Calculated properties

monoclinic Ir3Al4 (C2/m, No. 12)
functional: DFT-PBEsol
mean distance from the Ir site to its first shell of neighbours: 2.597 Å

RuPdGe (P4/nmm)
functional: PET-OMat-S (machine-learned potential)
lowest optical phonon at the zone centre (negative if imaginary): 54.60 cm⁻¹

monoclinic ordered CdSe0.375Te0.625 (Pm, No. 6), ordering with Pm symmetry, 50% of pairs unlike
functional: bond-order (force field)
energy relative to the Pm order with 46% unlike pairs: -4.704 meV/atom

NiAs-type MnSb (P63/mmc)
functional: DFT-PBE
density of states within about 0.2 eV of the Fermi level: 0.590 states/eV per atom
spin polarisation near the Fermi level: -4.89 %
largest spin moment on one atom: 3.257 μB
expt.: ordered moment = 3.3 μB (NiAs type, powder, for Mn, 293 K, magnetic form factor extrapolated to zero scattering vector, neutron diffraction)

trigonal Zn2GeTe3 (P3m1, No. 156)
functional: DFT (LDA)
computed band gap: 0.60 eV

orthorhombic La2YAl3O9 (Cmmm, No. 65), biaxial ε_∥ = +2.4%, (001) plane
functional: HSE06@PBE
computed smallest direct gap: 4.942 eV

PtSe2 (P63/mmc)
functional: DFT (LDA)
energy of formation: -0.02 eV per atom

monoclinic ordered Sn0.25Ge0.75Se0.25Te0.75 (Cm, No. 8), biaxial ε_∥ = +1%, (001) plane
functional: DFT-PBE
volume: 28.5 Å³ per atom

tetragonal ordered Hf0.25Zr0.75O2 (P-4m2, No. 115), biaxial ε_∥ = +3%, (001) plane
functional: DFT-PBE
computed band gap: 3.53 eV

tetragonal BaMnSb2 (I4/mmm, No. 139), P = 0.5 GPa
functional: DFT-PBE
volume: 30.1 Å³ per atom
expt.: BaMnSb2 (I4/mmm) at ambient pressure: volume = 31.22 Å³/atom (diffraction)

monoclinic ordered Sn0.5Ge0.5Te (Cm, No. 8)
functional: GW (G0W0@PBE)
remark: doubtful: the step to a band edge, which was taken from another method's bands, may not hold here
computed smallest direct gap: 0.301 eV

trigonal Mg3SeTe2 (P3m1, No. 156)
functional: PET-OMAD-S+D3(BJ) (machine-learned potential)
elastic constant C44: 8.58 GPa